With PBEsol, we obtain for a neutral vacancy on the N sublattice (next to 1 Al and 3 B) in AlBN2 [P3m1] (calculated in a cell of 36 atoms) a calculated largest energy gap near the Fermi level of 2.053 eV and a calculated energy gap between occupied and unoccupied states of 0.000 eV. With PBE, we obtain for NaLiZrMoO6 [R3] a static εr of 45. Calculations on the (110) surface of ordered Hf0.5Ti0.5N [P4/mmm] (4.4-Å-thick slab) with RPBE yield an electronic DOS in a window of about ±0.2 eV centered on the Fermi energy of 0.531 states/eV per atom. With PBE, we obtain for an As substitutional on P in zircon-type scandium phosphate [I4_1/amd] (substitution level 1/6) a lattice constant a of 6.701 Å, a c-axis length of 5.890 Å, an average nearest-neighbor distance at the 4-coordinate dopant site of 1.703 Å and a relative change in volume per atom of 1.978 %. With optB88-vdW, we obtain for Pb3GeSSeTe2 [Pmm2] (remark: doubtful: it includes the strain energy of another functional's geometry) an energy relative to the composition-weighted average of Pb4SSeTe2 and Ge4SSeTe2 in their Pmm2 forms of 5.797 meV/atom. With PET-MAD-S 1.6 (machine-learned potential), we obtain for the (10-10) surface of Al6As5P [P31m] (12.1 Å film) a surface energy σ of 0.8 J/m². Calculations on PbCSi6 [R3m] with GFN1-xTB (tight binding) yield a V/N of 21 Å3/atom. Calculations on the (001) surface of HfGeO4 [I41/a] (10.5 Å film) with HSE06@PBE yield a calculated minimum vertical band gap of 5.767 eV. Calculations on a two-dimensional structure of ZrMo2S6 [Cm] (2-layer stack) with PBE yield a calculated energy band gap of 0.0 eV. Calculations on ordered Cs0.75Rb0.25O [C2] with RPBE yield a me* of 0.71 mₑ. Calculations on a film with its surfaces parallel to the (001) planes of TiGe2 (titanium digermanide) (~11 Å thick, outermost Ti replaced by Mo) with PBE yield an electronic DOS in a window of about ±0.2 eV centered on the Fermi energy of 0.734 states/eV per atom. With PBEsol, we obtain for IrPtCo2Ni4Si8 [Cm] an electronic DOS in a window of about ±0.4 eV centered on the Fermi energy of 0.308 states/eV per atom and an energy relative to the composition-weighted average of IrCoNi2Si4 and PtCoNi2Si4 in their Pm forms of -0.201 meV/atom. Calculations on a two-dimensional structure of Sb2SSeTe [R3m] (1L) with r2SCAN+D4 (remark: doubtful) yield an ionization potential (IP) of 5.6 eV. Calculations on a neutral vacancy on the Se sublattice in 2H-tungsten diselenide [P6_3/mmc] (24-atom cell, W-rich growth conditions) with LDA (remark: doubtful: it includes the strain energy of another functional's geometry) yield a defect formation enthalpy ΔHf of 2.5 eV. With PBEsol, we obtain for a Pt substitutional on Ni in B2 NiMn (substitution level 1/16) a lattice constant a of 2.884 Å, an average nearest-neighbor distance at the 8-coordinate dopant site of 2.562 Å and a relative change in volume per atom of 1.535 %. Calculations on RhPb2 [I4/mcm] with PBEsol yield a V/N of 22 Å3/atom. Experimentally, it has a volume of 21.64 Å³/atom (diffraction). Calculations on YSc2In3N6 [P3m1] with PBEsol yield a calculated largest energy gap near the Fermi level of 1.223 eV and a calculated energy gap between occupied and unoccupied states of 1.223 eV. With PBE+SOC, we obtain for the (111) surface of Au [Fm-3m] (11.7 Å film) an electron work function of 5.1 eV. Experimentally, the (111) surface of Au (Fm-3m) has a work function of 5.5 eV ((111) face, two-photon photoemission). With LDA, we obtain for a P substitutional on Si (site 1 of 3) in ordered Ge0.1Si0.9 [I-4] (substitution level 1/27) (remark: doubtful: it includes the strain energy of another functional's geometry) an energy of substitution of 0.1 eV. With PBE, we obtain for the (10-10) surface of Mg3Li2Au [P-3m1] (12.0-Å-thick slab) (remark: doubtful: it includes the strain energy of another functional's geometry) a surface energy σ of 1.0 J/m². With WC, we obtain for a two-dimensional structure of Sc2F3Br3 (remark: doubtful) an ionization potential (IP) of 6.2 eV. Calculations on Cs2InAlBr2Cl4 [I4/mmm] with PBEsol (remark: doubtful: the cell and its end members may not have kept one structure) yield an energy relative to the composition-weighted average of Cs2InAlBr6 and Cs2InAlCl6 in their Fm-3m forms of 2.832 meV/atom. With PBEsol, we obtain for the (001) surface of WMo2 [Fmmm] (13.3-Å-thick slab) an electron work function of 4.6 eV. With PBEsol, we obtain for a film with its surfaces parallel to the (110) planes of Ra (radium) (~11 Å thick, outermost Ra replaced by Ba) an electron work function of 2.4 eV. With PBE, we obtain for a neutral Br antisite on the Cl site in Sr2H2ClBr [P4mm] (24-atom cell, μi = μi(pure element)) (remark: doubtful: it includes the strain energy of another functional's geometry) a defect formation enthalpy ΔHf of 0.5 eV. With PBE, we obtain for Lu3AlO6 [R-3] a me* of 0.40 mₑ. With PBE, we obtain for the (100) surface of InSb (indium antimonide) [Imm2] (11.2-Å-thick slab) (remark: doubtful) an electronic DOS in a window of about ±0.2 eV centered on the Fermi energy of 0.436 states/eV per atom. Calculations on Lu8Te [P-62m] with WC yield an electronic DOS in a window of about ±0.4 eV centered on the Fermi energy of 1.060 states/eV per atom. With PET-OMat-S (machine-learned potential), we obtain for the (11-20) surface of Cd5STe4 [R3m] (9.2 Å film) a surface energy σ of 0.2 J/m². With PBE0@PBE, we obtain for a neutral O vacancy (site 1 of 3) in Ge3SiO8 [Immm] (36-atom cell) a calculated largest energy gap near the Fermi level of 3.786 eV and a calculated energy gap between occupied and unoccupied states of 3.786 eV. With PET-OMat-S (machine-learned potential), we obtain for the (0001) surface of corundum-type indium oxide [R-3c] (9.7-Å-thick slab) a surface energy σ of 1.0 J/m². Calculations on a neutral Te vacancy (next to 3 Ag and 1 In) in AgInTe2 [R3m] (28-atom cell) with PBE yield an avg. 1NN radial relaxation around the defect (+ outward, − inward) of 0.149 Å and a max. displacement of host atoms of 0.926 Å.